First-principles data

S₂Se₂SiSn, nanosheet
functional: LDA
remark: doubtful
ionization energy: 6.12 eV

ordered AlP₀.₇₅As₀.₂₅ [R3m], (112̄0)-oriented surface, 9.8 Å film
functional: PBE+D3(BJ)
ionization energy: 5.56 eV

InAl2AsBi2 [Cm], (010) surface, 8.9 Å film
functional: PBEsol
ionization energy: 4.40 eV

TiSiC2 [P63mc], (11-20) surface, 4.8 Å film
functional: optB88-vdW
ionization energy: 4.43 eV

ZrSe₂ (zirconium(IV) selenide) [P2₁/c], (100)-oriented surface, 19.2 Å film
functional: LDA
ionization energy: 5.73 eV
expt.: ZrSe2 (P-3m1): ionisation energy 6.12 eV (single crystal, (001) face, photoemission)

AlGaNP [P3m1], (112̄0)-oriented surface, 8.9 Å film
functional: PBE
ionization energy: 5.15 eV

MoSTe [Cm], nanosheet, 1 layer
functional: LDA
ionization energy: 5.37 eV

fluorite cadmium difluoride [Fm3̄m], (111)-oriented surface, 12.7 Å film
functional: PBE
ionization energy: 8.27 eV
expt.: CdF2 (Fm-3m): ionisation energy 11.7 eV (photoemission threshold, Ar-sputtered and annealed surface, UPS)

BiS₄SbSn, nanosheet
functional: r²SCAN
remark: doubtful
ionization energy: 6.03 eV

4H-carborundum [P6₃mc], (101̄0)-oriented surface, 10.7 Å film, hydrogen-capped
functional: PBE+D3(BJ)
ionization energy: 5.02 eV

AlCl₃ (aluminium trichloride) [C2/m], nanosheet, 3 layers
functional: PBE0@PBE
ionization energy: 9.17 eV

Al₂N₃Sc [P3̄m1], (101̄0)-oriented surface, 9.1 Å film
functional: PBEsol
ionization energy: 4.17 eV

CdI2-type hafnium(IV) selenide, nanosheet, 4 layers
functional: PBE
ionization energy: 5.46 eV

Ca₂MnO₈Ti₂ [C2/m], (110)-oriented surface, 5.2 Å film
functional: PBEsol
ionization energy: 5.34 eV

WTe₂ (tungsten(IV) telluride), nanosheet
functional: PBE
ionization energy: 4.68 eV

Si (elemental silicon), (001)-oriented surface, 4.1 Å film, hydrogen-capped
functional: LAK
ionization energy: 5.99 eV